First-principles data

According to N12, Zr substituting for Sc (site 1 of 2) in Y2Sc3GaN6 (C2/m) (16.7% Zr) (remark: doubtful: this method may have relaxed the cell to another structure than the given one) has a calculated widest gap in the density of states around EF of 0.247 eV. According to r2SCAN+rVV10, a neutral Pt-on-Pd antisite in a sheet of Pt3PdSe8 (simulation box of 48 atoms) has a calculated widest gap in the density of states around EF of 1.037 eV and a calculated gap between the highest occupied and lowest unoccupied levels of 1.037 eV. At the hybrid DFT (HSE06) level, an O atom occupying a N lattice site (next to 2 Ga and 2 In) in In2GaAlN4 (No. 38) (doped with 6.25% oxygen) shows a calculated widest gap in the density of states around EF of 1.444 eV and a calculated gap between the highest occupied and lowest unoccupied levels of 0.000 eV. Experiment gives Al0.5In0.5N (alloy, wurtzite, P63mc) an optical gap of 2.56 eV (film, sputtered on sapphire, degenerate n-type 10^20-10^21 cm-3, Burstein-Moss shifted). At the hybrid DFT (HSE06) level, a C atom occupying a N lattice site (site 3 of 8) in InAlN2 (No. 6) (1 out of 16) (remark: doubtful) shows a calculated widest gap in the density of states around EF of 1.076 eV. According to DFT (r2SCAN), a neutral O self-interstitial in K2Pb2O3 (No. 199) (simulation box of 28 atoms) has a calculated widest gap in the density of states around EF of 0.989 eV and a calculated gap between the highest occupied and lowest unoccupied levels of 0.989 eV. At the PBE0-1/3 level, Sb substituting for Zn in orthorhombic ZnSiN2 (Pna21) (1 in 8) shows a calculated widest gap in the density of states around EF of 2.596 eV, a calculated gap between the highest occupied and lowest unoccupied levels of 2.596 eV, a net magnetic moment of the simulation cell (spin only) of 1 Bohr magnetons and a largest single-site spin moment (m_max) of 0.191 Bohr magnetons. According to hybrid DFT (HSE06), a Cd atom occupying a Sb lattice site (next to 6 Te) in GeSb4STe6 (No. 164) (1 out of 16) has a calculated widest gap in the density of states around EF of 0.547 eV and a calculated gap between the highest occupied and lowest unoccupied levels of 0.000 eV. According to r2SCAN+D3(BJ), Al8PAs5Sb2 (No. 6) has a calculated widest gap in the density of states around EF of 1.184 eV and a calculated gap between the highest occupied and lowest unoccupied levels of 1.184 eV. According to DSH+SOC, Sn substituting for Pb (4-fold site) in Pb7F12Br2 (P-6) (1 in 14) has a calculated widest gap in the density of states around EF of 5.220 eV and a calculated gap between the highest occupied and lowest unoccupied levels of 5.220 eV. According to WC, a Bi atom occupying a Sn lattice site in Ba3HfSn2O9 (No. 164) (doped with 25% bismuth) has a calculated widest gap in the density of states around EF of 1.058 eV and a calculated gap between the highest occupied and lowest unoccupied levels of 0.000 eV. At the DFT (PBEsol) level, a Tl atom occupying a Hg lattice site in Cd3Hg2S3Se2 (No. 5) (1 out of 6) shows a calculated widest gap in the density of states around EF of 0.258 eV and a calculated gap between the highest occupied and lowest unoccupied levels of 0.000 eV. At the hybrid DFT (HSE06) level, S substituting for O in LaAlB2O6 (R-3) (16.7% S) shows a calculated widest gap in the density of states around EF of 5.289 eV and a calculated gap between the highest occupied and lowest unoccupied levels of 5.289 eV. At the DD-r2SCANH level, Ge substituting for Si in BaSiP2O8 (C2/m) (1 in 4) shows a calculated widest gap in the density of states around EF of 9.381 eV and a calculated gap between the highest occupied and lowest unoccupied levels of 9.381 eV. In the lab, undoped SrY2O4 (Pnma) shows a band gap of 6.1 eV (vacuum-ultraviolet reflectance). According to r2SCANh, a Na atom occupying a Sr lattice site in SrY2O4 (No. 63) (doped with 10% sodium) (remark: doubtful: the cell isn't fully relaxed) has a calculated widest gap in the density of states around EF of 4.231 eV, a calculated gap between the highest occupied and lowest unoccupied levels of 0.000 eV, a net magnetic moment of the simulation cell (spin only) of 1 Bohr magnetons and a largest single-site spin moment (m_max) of 0.068 Bohr magnetons. At the hybrid DFT (HSE06) level, a neutral missing Se atom (site 1 of 2) in Sr5SSe4 (No. 139) (simulation box of 30 atoms) shows a calculated widest gap in the density of states around EF of 1.904 eV, a calculated gap between the highest occupied and lowest unoccupied levels of 0.600 eV, a net magnetic moment of the simulation cell (spin only) of 0.000 Bohr magnetons and a largest single-site spin moment (m_max) of 0.000 Bohr magnetons. At the B3LYP level, BaSr3Zr4O12 (No. 6) shows a calculated widest gap in the density of states around EF of 5.433 eV and a calculated gap between the highest occupied and lowest unoccupied levels of 5.433 eV. According to hybrid DFT (HSE06), Mg3Pb4S7 (No. 166) has a calculated widest gap in the density of states around EF of 0.460 eV and a calculated gap between the highest occupied and lowest unoccupied levels of 0.460 eV. According to TM, a neutral missing Rb atom in Rb2NaP (No. 194) (simulation box of 32 atoms) has a calculated widest gap in the density of states around EF of 0.245 eV and a calculated gap between the highest occupied and lowest unoccupied levels of 0.000 eV. At the hybrid DFT (HSE06) level, As substituting for S (site 1 of 5) in Cd5ZnS5Se (Cm) (6.67% As) shows a calculated widest gap in the density of states around EF of 1.076 eV, a calculated gap between the highest occupied and lowest unoccupied levels of 0.414 eV, a net magnetic moment of the simulation cell (spin only) of 1 Bohr magnetons and a largest single-site spin moment (m_max) of 0.316 Bohr magnetons. According to MGGAC, a neutral H interstitial in AgIn4AlSe8 (P-42m) (28-atom cell) has a calculated widest gap in the density of states around EF of 1.233 eV and a calculated gap between the highest occupied and lowest unoccupied levels of 0.000 eV. At the DFT (PBEsol) level, a S atom occupying an O lattice site (site 3 of 6) in α-CuI2O6 (1 out of 24) (remark: doubtful) shows a calculated widest gap in the density of states around EF of 0.797 eV. As measured, undoped Sc2S3 (Fddd) has a band gap of 2.53 eV (powder, diffuse reflection spectroscopy). At the hybrid DFT (HSE06) level, a Li atom occupying a Sc lattice site (site 1 of 2) in Sc2S3 (No. 70) (1 out of 16) (remark: doubtful: the moment doesn't fit the electron count, so bands are partly filled on this k-mesh) shows a calculated widest gap in the density of states around EF of 1.737 eV, a calculated gap between the highest occupied and lowest unoccupied levels of 0.000 eV, a net magnetic moment of the simulation cell (spin only) of 1 Bohr magnetons and a largest single-site spin moment (m_max) of 0.085 Bohr magnetons. At the hybrid DFT (HSE06) level, BaAs2O6 (C2/c) shows a calculated widest gap in the density of states around EF of 5.130 eV and a calculated gap between the highest occupied and lowest unoccupied levels of 5.130 eV. At the DD-RSH-CAM level, a S atom occupying an O lattice site in K3MoO3F3 (No. 146) (1 out of 12) shows a calculated widest gap in the density of states around EF of 6.201 eV and a calculated gap between the highest occupied and lowest unoccupied levels of 6.201 eV. When undoped CdSnAs2 (I-42d) is measured, the band gap is 0.26 eV. According to hybrid DFT (HSE06), a P atom occupying an As lattice site in chalcopyrite CdSnAs2 (1 out of 20) has a calculated widest gap in the density of states around EF of 0.298 eV and a calculated gap between the highest occupied and lowest unoccupied levels of 0.298 eV. According to DFT (PBEsol), CsLaTe2 (No. 166) has a calculated widest gap in the density of states around EF of 1.526 eV and a calculated gap between the highest occupied and lowest unoccupied levels of 1.526 eV. At the hybrid DFT (HSE06) level, an Au atom occupying a Pb lattice site (site 1 of 4) in Pb4Sn3S6Se (No. 8) (1 out of 12) shows a calculated widest gap in the density of states around EF of 0.564 eV and a calculated gap between the highest occupied and lowest unoccupied levels of 0.000 eV. According to hybrid DFT (HSE06), a Se atom occupying a S lattice site (site 2 of 7) in Ag4CdGe2S7 (No. 9) (1 out of 14) has a calculated widest gap in the density of states around EF of 1.701 eV and a calculated gap between the highest occupied and lowest unoccupied levels of 1.701 eV. According to DFT (r2SCAN), a neutral missing Se atom (site 4 of 4) in Mg3Cd3S2Se4 (No. 8) (simulation box of 36 atoms) has a calculated widest gap in the density of states around EF of 2.044 eV and a calculated gap between the highest occupied and lowest unoccupied levels of 2.044 eV. According to hybrid DFT (HSE06), a Te atom occupying a S lattice site (site 4 of 4) in MgZn2S2Se (No. 156) (1 out of 16) has a calculated widest gap in the density of states around EF of 2.768 eV and a calculated gap between the highest occupied and lowest unoccupied levels of 2.768 eV. At the r2SCAN+D3(BJ)-ATM level, a neutral missing vanadium atom (site 1 of 2) in MgV2HfO6 (No. 146) (simulation box of 40 atoms) shows a calculated widest gap in the density of states around EF of 0.386 eV and a calculated gap between the highest occupied and lowest unoccupied levels of 0.386 eV. According to LC-ωPBE, KAgRuF6 (No. 149) (remark: doubtful) has a calculated widest gap in the density of states around EF of 8.535 eV.